DFT results

At the DFT-PBE level, Ca2LaNaO12Ti4 (space group P-42m) (+0.8% biaxial strain in the (100) plane) shows a theoretical bandgap energy of 1.89 eV.
According to DFT-PBEsol, a 2D sheet of Bi2GeTe4 (remark: without LO-TO splitting) has a top zone-centre optical mode of 181 cm^-1.
According to DFT-PBE, Al3B5C (space group Amm2) has a ΔH_f of 0.12 eV per atom.
At the HSE06@PBE level, GeO8Si3 (space group Cmmm) (+1.6% biaxial strain in the (001) plane, other dimensions held) shows a theoretical min. direct gap of 5.551 eV.
According to DFT (LDA), a 2D sheet of CrGeTe3 has an electron affinity (EA) of 4.92 eV.
At the PW91 level, LiSbCr4O8 (space group Imm2) shows a total magnetic moment per atom of 0.00 Bohr magnetons per atom.
At the DFT (r2SCAN) level, C2TaW (space group P4/mmm) (+1.2% biaxial strain in the (001) plane) shows an electronic DOS in a window of about ±0.2 eV centered on the Fermi energy of 0.391 states/eV per atom, a mean magnitude of the group velocity on the Fermi surface of 8.589 10⁵ m/s and an average of the two in-plane principal stresses (tension taken as positive) of 10.02 GPa.
At the DFT (LDA) level, HfTi3 (space group P-6m2) shows a V/N of 17.3 Å3/atom.
At the DFT-PBE level, FeHfO6Sr2 (space group Fm-3m) (spins alternating (111) planes) shows a maximum local spin moment of 1.574 μ_B and a ΔE relative to the FM-initialized calculation of 49.57 meV per Fe atom.
According to DFT-PBE, β-NaFeO2-type zinc germanium nitride (-1% biaxial strain in the (001) plane) has an orientationally averaged effective hole mass (harmonic average) of 0.465 m₀, a strain energy of 2.848 meV per atom and an average of the two in-plane principal stresses (tension taken as positive) of -3.834 GPa.
At the GFN1-xTB (tight binding) level, GeSi5 (space group Pm) shows a theoretical min. direct gap of 0.434 eV.
At the SCAN level, germanium monoselenide (GeSe) (space group F-43m) (remark: doubtful: it includes the strain energy of another functional's geometry) shows a relative energy E_rel (reference: Pnma structure) of 284.9 meV per atom.
At the PBE+D3(BJ) level, Se4VW (space group P-6m2) shows a ΔH_f of -0.63 eV per atom.
At the DFT (LDA) level, AsO8SbTa2 (space group P1) shows a V/N of 12.4 Å3/atom.
At the DFT-PBEsol level, a 2D sheet of MoSSe (remark: doubtful) shows an electron affinity (EA) of 3.61 eV.
According to PBE+U, MnO4Tl6 (space group P63mc) has a total magnetic moment per atom of 0.46 Bohr magnetons per atom.
According to DFT-PBE, FeNi6Al (space group P4/mmm) has a V/N of 11.2 Å3/atom.
According to HSE06@PBE, a 2D sheet of Br5ClGeZn has a theoretical bandgap energy of 2.70 eV.
According to DFT-PBEsol, AlAs2Ga2P (space group I-4m2) has an orientationally averaged effective hole mass (harmonic average) of 0.171 m₀.
At the DFT (LDA) level, CuIr (space group P-6m2) shows an electronic DOS in a window of about ±0.2 eV centered on the Fermi energy of 1.199 states/eV per atom and a mean magnitude of the group velocity on the Fermi surface of 3.098 10⁵ m/s.
According to PBE+D3, Al2O5Si (space group Cmcm) has a theoretical min. direct gap of 5.627 eV. Experiment gives Al2O5Si (Pnma) a band gap of 9.1 eV (single crystal, XPS valence edge plus core-level electron energy loss onset).
According to DFT-PBEsol, SiO2 (space group P6222) (-1.2% biaxial strain in the (0001) plane) has an a-axis lattice constant of 5.019 Å, a cell parameter along the c axis of 5.637 Å, a ρ_calc of 2.434 g/cm^3, an average distance from each atom to its closest neighbor of 1.612 Å, a shortest bond length from O to its first coordination sphere of 1.612 Å and a maximum first-shell O–neighbour separation r_max of 1.612 Å. Measurements on unstrained SiO2 (high-quartz, P6222) find a = 5.038, c = 5.46 Å. Measurements on unstrained SiO2 (β-quartz, P6222) find a density of 2533 kg/m³ (high-temperature phase).
According to DFT-PBE, MgF2 (space group Imma) (started as Imma) has a V/N of 18.6 Å3/atom. In experiments on MgF2 (P42/mnm), the volume is 10.73 Å³/atom (diffraction).
At the rSCAN level, C5WZr4 (space group R-3m) (+2.4% uniaxial strain along [0001]) shows an electronic DOS in a window of about ±0.2 eV centered on the Fermi energy of 0.197 states/eV per atom.
According to PET-OMAD-S (machine-learned potential), WSiC2 (space group Cm) (+0.5% uniaxial strain along [100]) has a V/N of 11.6 Å3/atom.
According to PBE+D3(BJ), AlInTe3 (space group Cm) has a frequency of the lowest Γ-point optical mode (negative values denote imaginary frequencies) of 24.75 cm^-1.
At the DFT-PBEsol level, Al2C2Ca (space group P2/m) shows an electronic DOS in a window of about ±0.2 eV centered on the Fermi energy of 0.264 states/eV per atom.
According to GW (G₀W₀@PBE), AuCu3O2 (space group R-3m) (at 2.5 GPa) has a theoretical min. direct gap of 1.018 eV.
According to DFT (LDA), wurtzite magnesia (on the lattice of ZnO) has a theoretical bandgap energy of 3.61 eV. In experiments on unstrained MgO (phase not stated), the band gap is 7.8 eV (bulk value, approximate).
According to PBE+D3(BJ), wurtzite silicon carbide has a V/N of 10.2 Å3/atom. Measurements on SiC (P63mc) find a volume of 10.34 Å³/atom (diffraction).
At the CHGNet 0.3.0 (machine-learned potential) level, C5GeSi6 (space group Cm) (+1.6% uniaxial strain along [001], other dimensions held) shows a strain energy of 2.597 meV per atom and a stress along the uniaxial loading direction (positive for tension) of 4.613 GPa.
At the GFN1-xTB (tight binding) level, GeSi (space group R-3m) shows a V/N of 23.0 Å3/atom.